[r2SCAN+SOC] SrMgPd2Zn2 in P-3m1: theoretical VBM–CBM gap = 0.00 eV
[DFT-PBEsol] LiCaBi in P63mc: theoretical VBM–CBM gap = 0.93 eV
[r2SCAN+SOC] ZrWMo2Si8 in P4/mmm: theoretical VBM–CBM gap = 0.00 eV
[SCAN] pyrophanite (manganese metatitanate): theoretical VBM–CBM gap = 1.93 eV
[DFT-HSE06] Sb2Te3 (antimony tritelluride) in P21/m: theoretical VBM–CBM gap = 0.39 eV; vs lab value: Sb2Te3 (rhombohedral, R-3m): band gap = 0.3 eV
[HSE03] Ca2Mg2AsS2Cl in Imm2, using the Ca2Mg2AsSe2Cl cell parameters: theoretical VBM–CBM gap = 2.09 eV
[DFT-HSE06] AuPbCl3 in Pm, using the AgPbCl3 cell parameters: theoretical VBM–CBM gap = 4.30 eV
[DFT-r2SCAN] Sr2SnO2SeS in Cm: theoretical VBM–CBM gap = 2.58 eV
[r2SCAN-L] PtGe3Se4Te4 in Cm: theoretical VBM–CBM gap = 0.00 eV
[mBEEF] ilmenite-type magnesium metagermanate in R-3, uniaxial ε_[0001] = -3%, ε⊥ = 0 (remark: doubtful: the differences between the cells may be largely numerical noise or rounding): theoretical VBM–CBM gap = 5.06 eV; vs lab value: unstrained MgGeO3 (Pbca): optical gap = 5.68 eV (polycrystal, 295 K, diffuse reflectance)
[DFT (LDA)] wurtzite magnesium selenide in P63mc, uniaxial [1-100] strain of +2.25%: theoretical VBM–CBM gap = 2.47 eV; vs lab value: unstrained MgSe (zincblende, F-43m): band gap = 4.0 eV
[DFT-HSE06] In3B4P4As3 in R3m: theoretical VBM–CBM gap = 0.00 eV
[DFT-PBEsol] half-Heusler TiIrSb in F-43m, uniaxial [110] strain of -1.2%: theoretical VBM–CBM gap = 0.74 eV; vs lab value: unstrained TiIrSb (F-43m): optical gap = 2.4 eV (diffuse reflectance)
[DFT (LDA)] CoZn2 in P-3m1: theoretical VBM–CBM gap = 0.00 eV
[DFT-r2SCAN] Hg3ZnSTe3 in R3m: theoretical VBM–CBM gap = 0.21 eV
[HSE12s] AgPdP in F-43m: theoretical VBM–CBM gap = 0.00 eV